Cd6SSe6Sn (R3m, #160)
functional: MACE-MPA-0 (machine-learned potential)
heat of formation: -0.48 eV atom⁻¹

RuAgF6 (P-31c)
functional: DFT (PBEsol)
atomic volume: 15.0 Å³ per atom

Co3CuNi2 (Amm2, #38)
functional: r2SCAN meta-GGA
net magnetic moment μ: 1.17 μB/atom

Ir7La3Pd2 (R-3m, #166)
functional: optB88-vdW
electronic density of states near the Fermi level (within about 0.4 eV): 0.821 states/eV per atom

AlN (Fm-3m), -3% uniaxial strain along [110]
functional: MEAM (force field)
atomic volume: 8.4 Å³ per atom
observed: unstrained AlN (P63mc): volume = 10.43 Å³/atom (diffraction)

BaGa2Se2Te2 (Cccm, #66)
functional: HSE06 hybrid DFT
computed bandgap: 1.88 eV

Ga4La3Pd4 (Immm, #71)
functional: PET-OMAD-S (machine-learned potential)
remark: doubtful: it relaxed to a cell whose proportions differ from the given one's by over 8%
atomic volume: 20.6 Å³ per atom

NiAs-type aluminum phosphide (P63/mmc, #194)
functional: r2SCAN meta-GGA
atomic volume: 16.0 Å³ per atom

Cd5SSeTe3 (R3m), +4.5% biaxial strain in the (0001) plane
functional: PET-OMat-S (machine-learned potential)
strain energy: 26.75 meV atom⁻¹
mean biaxial stress (tension positive): 2.743 GPa

AlPS2Se2 (P1, #1)
functional: r2SCAN meta-GGA
S-wave velocity of the polycrystalline material: 2.285 km s⁻¹
Debye temperature Θ_D from the average sound velocity: 258.1 K

Cu6Y2Zr (P6/mmm, #191)
functional: AM05
electronic density of states near the Fermi level (within about 0.2 eV): 0.697 states/eV per atom

Ba2O5Pd3 (Cmmm, #65)
functional: DFT (PBEsol)
atomic volume: 15.6 Å³ per atom